Calculated properties

## PtIr2Ca2Si (C2/m, monoclinic)
DFT (r2SCAN) results
volume: 17 Å³/atom

## K2NaTiF6 (Fm-3m)
DFT (PBE) results
volume: 16 Å³/atom

## elpasolite BiNaCs2Cl6
DFT (PBE) results
volume: 34 Å³/atom
expt.: volume = 31.87 Å³/atom (298 K, diffraction)

## Ti2Ba3Li4N6 (P21/c, monoclinic)
r2SCANh results
volume: 15 Å³/atom

## Nb2Mg5Se4Cl8 (P-3m1, trigonal)
r2SCAN+rVV10 results
volume: 21 Å³/atom

## Ti3Ni3BeP2 (P-62m)
DFT (r2SCAN) results
volume: 12 Å³/atom

## ZnLiBO3 (P-1, triclinic)
DFT (r2SCAN) results
volume: 10 Å³/atom

## SnZnBa (P63/mmc, hexagonal)
DFT (r2SCAN) results
volume: 32 Å³/atom
expt.: volume = 31.37 Å³/atom (diffraction)

## BiCl3 (P21/m, monoclinic)
r2SCAN+D4 results
volume: 26 Å³/atom
expt.: BiCl3 (Pna21): volume = 27.58 Å³/atom (diffraction)

## TiCl3 (P-1, triclinic)
DFT (PBE) results
volume: 27 Å³/atom
expt.: TiCl3 (R-3): volume = 24.04 Å³/atom (diffraction)

## AgNa2P (Cmcm, orthorhombic)
HSEsol results
volume: 21 Å³/atom

## Au4K5O8F (Pmmm, orthorhombic)
DFT (r2SCAN) results
volume: 16 Å³/atom

## RuCoLi4O6 (C2, monoclinic)
DFT (r2SCAN) results
volume: 8 Å³/atom

## As5N2S8Cl5 (P1, triclinic)
r2SCAN+D4 results
volume: 26 Å³/atom

## TiSbTe2 (P-3m1, trigonal)
r2SCAN+rVV10 results
volume: 29 Å³/atom

## EuH2 (Pnma, orthorhombic)
DFT (r2SCAN) results
volume: 13 Å³/atom
expt.: volume = 14.20 Å³/atom (diffraction)

## CrNaPO4 (C2/c, monoclinic)
r2SCAN+U+rVV10 results
volume: 11 Å³/atom

## Mn2ZrN (P4/mmm, tetragonal)
r2SCAN+rVV10 results
volume: 13 Å³/atom

## Sc2ZnS4 thiospinel
HSEsol results
volume: 20 Å³/atom

## Fe4MnSe4 (P-43m, cubic)
DFT (r2SCAN) results
volume: 21 Å³/atom

## Mn3Co3NiSn (Pmm2)
DFT (PBE) results
volume: 13 Å³/atom

## ZnSmSb2 (P4/nmm, tetragonal)
DFT (r2SCAN) results
volume: 25 Å³/atom

## PbCo2Zr2Te (I-42d, tetragonal)
DFT (r2SCAN) results
volume: 19 Å³/atom

## Fe3Ni3Se5S3 (Cm, monoclinic)
DFT (r2SCAN) results
volume: 18 Å³/atom